DFT-PBE gives wurtzite AlP (space group P63mc) a crystal density of 2.306 g/cm3, a mean nearest-neighbor separation of 2.382 Å, a lattice parameter a of 3.887 Å, a lattice constant c of 6.380 Å and a ⟨d⟩ from the Al site to its 4 NNs of 2.384 Å. Experimentally, AlP (F-43m) has a density of 2.42 g/cm³.

rev-vdW-DF2 gives tetragonal CuO (space group P4/nmm) a crystal density of 5.592 g/cm3, a mean nearest-neighbor separation of 1.946 Å, a lattice parameter a of 3.839 Å, a lattice constant c of 3.205 Å and a minimum nearest-neighbour distance for Cu of 1.946 Å. Experimentally, CuO (C2/c) has a density of 6.5 g/cm³ (298 K).

DFT (r2SCAN) gives hexagonal CdRbCl3 (space group P63mc) a crystal density of 3.482 g/cm3, a mean nearest-neighbor separation of 2.829 Å, a lattice parameter a of 7.200 Å, a lattice constant c of 6.463 Å and a ⟨d⟩ from the Cl site to its 2 NNs of 2.637 Å.

DFT-PBEsol gives rhombohedral Cd5S4Te (space group R3m) a crystal density of 5.115 g/cm3, a mean nearest-neighbor separation of 2.550 Å, a lattice parameter a of 4.212 Å, a lattice constant c of 51.84 Å and a ⟨d⟩ from the Cd site to its 4 NNs of 2.588 Å.

DFT-PBEsol gives trigonal Sn6O (space group P-31m) a crystal density of 7.331 g/cm3, a mean nearest-neighbor separation of 2.462 Å, a lattice parameter a of 6.078 Å, a lattice constant c of 5.156 Å and a mean first-shell distance at the Sn site of 2.462 Å.

DFT-PBE predicts that monoclinic Sn2Ge3Se5 (space group C2/m) has a crystal density of 5.726 g/cm3, a mean nearest-neighbor separation of 2.827 Å, a lattice parameter a of 13.71 Å, a unit cell dimension b of 4.106 Å, a lattice constant c of 10.05 Å and a ∠(a, c) of the conventional cell of 119.4 degrees.

DFT-PBEsol predicts that monoclinic VZrHf2O8 (space group C2/m) has a crystal density of 8.521 g/cm3, a mean nearest-neighbor separation of 2.107 Å, a lattice parameter a of 11.70 Å, a unit cell dimension b of 3.508 Å, a lattice constant c of 6.046 Å and a ∠(a, c) of the conventional cell of 99.86 degrees.

DFT-PBEsol predicts that rhombohedral Ta2AuLiO6 (space group R3) has a crystal density of 9.629 g/cm3, a mean nearest-neighbor separation of 1.993 Å, a lattice parameter a of 5.317 Å, a lattice constant c of 13.99 Å and a ⟨d⟩ from the Au site to its 3 NNs of 2.255 Å.

DFT-PBEsol predicts that tetragonal NbAs (space group I41md) has a crystal density of 8.120 g/cm3, a mean nearest-neighbor separation of 2.604 Å, a lattice parameter a of 3.442 Å, a lattice constant c of 11.59 Å and a ⟨d⟩ from the As site to its 6 NNs of 2.608 Å. In the lab, it shows a density of 7.93 g/cm³ (tetragonal) and a = 3.449, c = 11.665 Å.

DFT (r2SCAN) predicts that hexagonal ZnIrTh (space group P-62m) has a crystal density of 13.26 g/cm3, a mean nearest-neighbor separation of 2.794 Å, a lattice parameter a of 7.298 Å, a lattice constant c of 3.988 Å and a ⟨d⟩ from the Zn site to its 12 NNs of 3.047 Å.

DFT-PBEsol gives B2 HgCa a crystal density of 7.757 g/cm3, a mean nearest-neighbor separation of 3.223 Å, a lattice parameter a of 3.721 Å and a ⟨d⟩ from the Ca site to its 8 NNs of 3.223 Å. Measurements on it find a = 3.759 Å (CsCl type).

PBE+D3(BJ) gives rhombohedral As2STe2 (space group R3m) a crystal density of 6.063 g/cm3, a mean nearest-neighbor separation of 2.727 Å, a lattice parameter a of 3.913 Å, a lattice constant c of 27.08 Å and a mean first-shell distance at the As site of 2.805 Å.

DFT-PBE predicts that orthorhombic WVO5 (space group Pmn21) has a crystal density of 5.662 g/cm3, a mean nearest-neighbor separation of 1.797 Å, a lattice parameter a of 3.819 Å, a unit cell dimension b of 3.948 Å, a lattice constant c of 12.24 Å and a mean first-shell distance at the V site of 1.622 Å.

DFT-PBEsol predicts that rhombohedral Pt6Nb7 (space group R-3m) has a crystal density of 14.08 g/cm3, a mean nearest-neighbor separation of 2.663 Å, a lattice parameter a of 5.201 Å, a lattice constant c of 27.50 Å and a ⟨d⟩ from the Pt site to its 12 NNs of 2.806 Å.

DFT-PBEsol gives cubic Mg2Th (space group Fd-3m) a crystal density of 6.155 g/cm3, a mean nearest-neighbor separation of 3.163 Å, a lattice parameter a of 8.461 Å and a ⟨d⟩ from the Mg site to its 6 NNs of 2.991 Å. Experimentally, it has a = 8.57 Å (β, MgCu2 type).

rev-vdW-DF2 predicts that hexagonal SnWSe4 (space group P-6m2) has a crystal density of 7.422 g/cm3, a mean nearest-neighbor separation of 2.657 Å, a lattice parameter a of 3.514 Å, a lattice constant c of 12.94 Å and a ⟨d⟩ from the Se site to its 3 NNs of 2.657 Å.

DFT-PBEsol predicts that L12 Co3Ta (space group Pm-3m) ((110) in-plane biaxial strain of +0.75%) has a crystal density of 12.63 g/cm3, a mean nearest-neighbor separation of 2.532 Å, a minimum first-shell distance around Ta of 2.532 Å, a maximum first-shell bond length around tantalum of 2.562 Å and a relative change in the (110) interplanar spacing of -0.461 %. When unstrained Co3Ta (α, Cu3Au type, Pm-3m) is measured, the density is 12.25 g/cm³ (X-ray density, metastable phase, X-ray diffraction).

DFT-PBEsol gives rhombohedral InGaAsBi (space group R3m) a crystal density of 6.515 g/cm3, a mean nearest-neighbor separation of 2.572 Å, a lattice parameter a of 4.390 Å, a lattice constant c of 21.46 Å and a ⟨d⟩ from the Bi site to its 4 NNs of 2.757 Å.

DFT-PBEsol predicts that monoclinic ZrW2HfO8 (space group P2/m) has a crystal density of 8.891 g/cm3, a mean nearest-neighbor separation of 2.002 Å, a lattice parameter a of 4.888 Å, a unit cell dimension b of 2.969 Å, a lattice constant c of 9.851 Å and a ∠(a, c) of the conventional cell of 90.86 degrees.

DFT (r2SCAN) gives Fe4C2AsCl (space group P-6m2) a crystal density of 6.450 g/cm3, a mean nearest-neighbor separation of 2.131 Å, a lattice parameter a of 3.090 Å, a lattice constant c of 11.14 Å and a ⟨d⟩ from the Fe site to its 3 NNs of 2.004 Å.

DFT-PBE predicts that rhombohedral TiZrPb2O6 (space group R3m) has a crystal density of 7.777 g/cm3, a mean nearest-neighbor separation of 2.067 Å, a lattice parameter a of 5.777 Å, a lattice constant c of 14.39 Å and a minimum nearest-neighbour distance for Pb of 2.472 Å.

rVV10 predicts that Pb2Ga2Te5 (space group P-3m1) has a crystal density of 6.981 g/cm3, a mean nearest-neighbor separation of 3.066 Å, a lattice parameter a of 4.405 Å, a lattice constant c of 16.87 Å and a ⟨d⟩ from the Pb site to its 6 NNs of 3.253 Å.

DFT (r2SCAN) gives rhombohedral Sn3TiTe8 (space group R-3m) a crystal density of 6.025 g/cm3, a mean nearest-neighbor separation of 2.872 Å, a lattice parameter a of 8.302 Å, a lattice constant c of 19.74 Å and a ⟨d⟩ from the Te site to its 3 NNs of 2.933 Å.

DFT-PBE predicts that B2 AgMg (space group Pm-3m) has a crystal density of 5.926 g/cm3, a mean nearest-neighbor separation of 2.887 Å, a lattice parameter a of 3.333 Å and a ⟨d⟩ from the Mg site to its 8 NNs of 2.887 Å. When AgMg (Pm-3m) is measured, the density is 6.042 g/cm³ (single crystal, 298 K) and a = 3.305 Å (CsCl type (B2)).